Simulation summary

* Mg4HgSSe4 (R3m, #160): HSE12s lowest zone-centre optic mode frequency (negative when imaginary) 25.82 cm^-1
* AuCu2Zn intermetallic (P4/mmm, #123): r2SCAN cell volume per atom 13.5 Å³ per atom
* LiTaIrAl intermetallic (F-43m, #216), +4.5% (001) biaxial strain, out-of-plane dimension fixed: HLE17 theoretical E_g 0.25 eV
* LiSr4B3N6 (Im-3m): PBEsol cell volume per atom 14.5 Å³ per atom [measured: volume 14.80 Å³/atom (diffraction)]
* CuPt4 intermetallic (I4/m, #87), biaxially strained by -1.6% in the (001) plane: HSE06 cell volume per atom 14.5 Å³ per atom
* open-framework Si (Si24): PET-OMAD-S (machine-learned potential) cell volume per atom 21.6 Å³ per atom [measured: Si (Fd-3m): volume 20.02 Å³/atom (diffraction)]
* PbCd3S3Te (P3m1, #156): PBEsol conduction-band effective mass 0.21 m0
* Cu2Pt3 intermetallic (P-3m1, #164): r2SCAN cell volume per atom 14.9 Å³ per atom
* V2Ir3 intermetallic (Immm, #71), at a pressure of 12 GPa: PBEsol lowest zone-centre optic mode frequency (negative when imaginary) 93.96 cm^-1
* WTiS2Te2 (P-6m2, #187), +2% uniaxial deformation along [11-20]: HSEsol maximum spin magnetic moment on a single atom 0.090 Bohr magnetons
* AsSCl (P21/m, #11): rVV10 harmonic average of the effective mass of holes over crystal directions 1.389 m0, Voigt–Reuss–Hill shear modulus 11.64 GPa, Hill-averaged Young's modulus 30.39 GPa, Poisson's ratio ν_H in the Hill approximation 0.305
* Mg2PtPd intermetallic (P4/mmm, #123): PBEsol cell volume per atom 15.4 Å³ per atom
* brownmillerite Sr2In2O5 (Ima2), -2.4% biaxial strain in the (100) plane: PBEsol lowest zone-centre optic mode frequency (negative when imaginary) 31.05 cm^-1
* Y2CuAu intermetallic (Fm-3m, #225): PBEsol cell volume per atom 21.3 Å³ per atom
* Sc3SbTe2 (Immm): HSE06 lowest zone-centre optic mode frequency (negative when imaginary) 52.22 cm^-1
* AgBa2AsO6 (I4/m, #87): HSE06 ρ_calc 6.783 g/cm^3, average nearest-neighbour interatomic distance 2.048 angstrom, unit-cell parameter a 5.483 angstrom, c lattice constant 9.014 angstrom, As-site bond length averaged over the 6 nearest neighbours 1.864 angstrom
* Zn5Ge (C2/m): PBEsol enthalpy of formation 0.08 eV atom⁻¹
* Cs2CaCl2I2 (I4/mmm), +1.5% uniaxial strain along [100]: r2SCAN+D3(BJ)-ATM+SOC theoretical E_g 4.62 eV
* MoAs2 (molybdenum arsenide) (P63/mmc, #194): HSE12s cell volume per atom 18.5 Å³ per atom [measured: MoAs2 (C2): volume 16.77 Å³/atom (diffraction)]
* Sn2In2Mg4CaSr (Amm2, #38): r2SCAN density of electronic states g(E) within roughly 0.2 eV on either side of the Fermi level 0.247 states/eV per atom
* ScBi2O4F (C2/m, #12), constrained to the Bi2TlO4F lattice: BEEF-vdW theoretical lowest direct band-gap energy E_dir 2.626 eV
* LiRhSe2 (lithium rhodium selenide) (R3m, #160): HSE06 theoretical E_g 1.65 eV
* W2IrPt (I4/mmm): PBEsol resistivity ρ at 300 K 14.2 micro-ohm cm
* SnHfSSe3 (P3m1, #156): CAM-B3LYP theoretical lowest direct band-gap energy E_dir 4.491 eV